First-principles data

We ran rSCAN on AlB2-type zirconium boride in P6/mmm (-2.4% biaxial strain parallel to (0001)) and found that its volume is 10 Å³ per atom. Experimentally, unstrained ZrB2 (P6/mmm) has a volume of 10.18 Å³/atom (diffraction).
When Pb3ZrTi2O9 in Cmmm (under 4 GPa pressure) is calculated with r2SCAN+rVV10, the volume is 13 Å³ per atom.
We ran PBEsol+D3(BJ) on LiCuCl2 in P4/mmm and found that its volume is 15 Å³ per atom.
When Na2CO3 in C2/m (-1% biaxial strain in the (010) plane) is calculated with DFT-PBEsol, the volume is 11 Å³ per atom. When unstrained Na2CO3 (C2/m) is measured, the volume is 11.39 Å³/atom (110 K, diffraction).
We ran DFT-PBEsol on ordered InTe0.5S0.5 in Fmmm (+3% biaxial strain parallel to (010)) and found that its volume is 29 Å³ per atom.
We ran Tersoff (force field) on alpha-cristobalite silicon(IV) oxide (+2% biaxial strain parallel to (100)) and found that its volume is 16 Å³ per atom. Experimentally, unstrained SiO2 (P41212) has a volume of 14.35 Å³/atom (diffraction).
When 4H-SiC in P63mc (-1.2% biaxial strain in the (0001) plane) is calculated with PET-OMat-S (machine-learned potential), the volume is 10 Å³ per atom. Experiment gives unstrained SiC (24-layer polytype, R3m) a volume of 10.37 Å³/atom (diffraction).
We ran rigid-ion Morse (force field) on Zn4Sn2SiGeO12 in R3 (at 10 GPa) and found that its volume is 10 Å³ per atom.
We ran PET-MAD-S 1.6+D3(BJ) (machine-learned potential) on AlBNP in P-6m2 (under 4 GPa pressure) and found that its volume is 14 Å³ per atom.
When tetragonal lanthanum oxide fluoride (uniaxially strained by -3.6% along [110]) is calculated with PBE+D3, the volume is 16 Å³ per atom. In the lab, unstrained LaOF (P4/nmm) shows a volume of 16.32 Å³/atom (diffraction).
We ran GFN1-xTB (tight binding) on ordered Al0.2Ga0.8P0.6As0.4 in R3m and found that its volume is 23 Å³ per atom.
When CoPdSi2 in P2_1 (+1% biaxial strain parallel to (001)) is calculated with SevenNet-0 (machine-learned potential), the volume is 13 Å³ per atom.
We ran DFT-PBE on TaZrC2 in R-3m and found that its volume is 12 Å³ per atom.
When ordered Rb0.5Na0.5O4I in R-3m is calculated with DFT-PBEsol, the volume is 17 Å³ per atom.
When calcium dicarbide-I is calculated with DFT (LDA), the volume is 15 Å³ per atom. Experiment gives CaC2 (P-1) a volume of 16.32 Å³/atom (diffraction).
When TmCr2B2 in Cmcm is calculated with DFT-PBE, the volume is 12 Å³ per atom.
When CdHgZnTe3 in P3m1 is calculated with DFT-PBE, the volume is 34 Å³ per atom.
When HfTiS4 in P-3m1 is calculated with PBE+D3(BJ), the volume is 20 Å³ per atom.
When HfTiO4 in P-4m2 is calculated with DFT-r2SCAN, the volume is 10 Å³ per atom.
We ran SevenNet-l3i5 (machine-learned potential) on K2NiF4-type Sr2MoO4 and found that its volume is 15 Å³ per atom.
When ScGaAl2O6 in R3 (uniaxially strained by +1% along [0001]) is calculated with MACE-MPA-0 (machine-learned potential), the volume is 10 Å³ per atom.
We ran GFN1-xTB (tight binding) on zinc-blende InP in F-43m and found that its volume is 27 Å³ per atom. As measured, it has a volume of 25.03 Å³/atom (diffraction).
We ran PW91 on magnesium germanium nitride in P3m1 (uniaxially strained by +0.8% along [0001]) and found that its volume is 13 Å³ per atom.
When EuRu2CP in Cmcm is calculated with PBE+U, the volume is 15 Å³ per atom.